DFT results

With HSE, we obtain for hexagonal BaTiO3 (+2% uniaxial deformation along [0001]) a theoretical lowest direct bandgap of 3.325 eV. In experiments on unstrained BaTiO3 (P4mm), the smallest direct gap is 3.05 eV (298 K, optical absorption).
Calculations on monoclinic MgScSe2I (P2/m, No. 10) (at the lattice parameters of MgAlSe2I) with B3LYP yield a theoretical lowest direct bandgap of 2.391 eV.
Calculations on trigonal Sn2S3Se (P3m1, No. 156) with HSE yield a theoretical lowest direct bandgap of 1.785 eV.
Calculations on orthorhombic Mo3WS8 (Imm2, No. 44) (+1.5% uniaxial deformation along [100], cell otherwise fixed) with r²SCAN yield a theoretical lowest direct bandgap of 1.583 eV.
With HSE06@PBE, we obtain for trigonal SnBi2Sb2Te7 (P3m1, No. 156) (remark: doubtful: the step to a band edge, which was taken from another method's bands, may not hold here) a theoretical lowest direct bandgap of 0.344 eV.
With HSE06@PBE, we obtain for monoclinic Ga2AlN3 (Cm, No. 8) (-3% biaxial strain parallel to (100)) a theoretical lowest direct bandgap of 3.830 eV. Experiment gives Ga2AlN3 (alloy, P63mc) a band gap of 4.09 eV (film, photoluminescence peak).
With HSE06@PBE, we obtain for trigonal Ga4TeSe3 (P3m1, No. 156) (+1% uniaxial deformation along [0001]) a theoretical lowest direct bandgap of 1.182 eV.
With HSE06+D3(BJ), we obtain for trigonal Al2GaP2As (P3m1, No. 156) a theoretical lowest direct bandgap of 2.420 eV.
Calculations on orthorhombic KGe3P3 (Pmc2_1, No. 26) (+1.2% biaxial strain parallel to (001)) with HSE03 yield a theoretical lowest direct bandgap of 1.614 eV.
With HSE06@PBE, we obtain for monoclinic Sn3SiO8 (P2/m, No. 10) (at 10 GPa) a theoretical lowest direct bandgap of 3.822 eV.
Calculations on trigonal Cd3Mg3S5Te (P3m1, No. 156) (under +6.75% shear between [0001] and [1-100]) with PBE0@PBE yield a theoretical lowest direct bandgap of 1.648 eV.
With r²SCAN+rVV10, we obtain for monoclinic Sn2Ge2SeTe3 (Pm, No. 6) ((001) biaxial strain, ε∥ = +1%, ε⊥ = 0) a theoretical lowest direct bandgap of 0.719 eV.
With GLLB-SC, we obtain for monoclinic Zn5HgSTe5 (Cm, No. 8) (at the lattice parameters of Cd5HgSTe5) a theoretical lowest direct bandgap of 0.584 eV.
With PBE0@PBE, we obtain for tetragonal LaLuAl2O6 (I-42m, No. 121) a theoretical lowest direct bandgap of 6.294 eV.
With r²SCAN+D3(BJ)-ATM, we obtain for orthorhombic Ba3Ti2SnO9 (Cmmm, No. 65) (-1.2% uniaxial deformation along [100]) a theoretical lowest direct bandgap of 2.790 eV.
Calculations on orthorhombic Ga2B2N3As (Pmm2, No. 25) (at 8 GPa) with GW (G0W0@PBE) yield a theoretical lowest direct bandgap of 1.492 eV.
Calculations on monoclinic Na3ScF6 (P2_1/c, No. 14) (-2% biaxial strain parallel to (001)) with PW91 yield a theoretical lowest direct bandgap of 7.208 eV.
With HSE06@PBE, we obtain for rhombohedral SnGe2N4 (R3m, No. 160) (under +3.6% shear between [1-100] and [11-20]) a theoretical lowest direct bandgap of 2.062 eV.
With HSE03, we obtain for GaAlN2 (P4/mmm) a theoretical lowest direct bandgap of 3.376 eV.
Calculations on trigonal Pb2Zn2S3Te (P3m1, No. 156) with HSE yield a theoretical lowest direct bandgap of 2.103 eV.
With WC, we obtain for orthorhombic CuGaCl4 (Cmmm, No. 65) (at 6 GPa) a theoretical lowest direct bandgap of 0.365 eV.
Calculations on Ba3SrO2Cl4 (Cm) with HSE06@PBE yield a theoretical lowest direct bandgap of 5.088 eV.
Calculations on a sheet of SnO with PBE+D3 yield a theoretical lowest direct bandgap of 2.813 eV.
Calculations on Ga2YN3 (Immm) with HSE yield a theoretical lowest direct bandgap of 1.870 eV.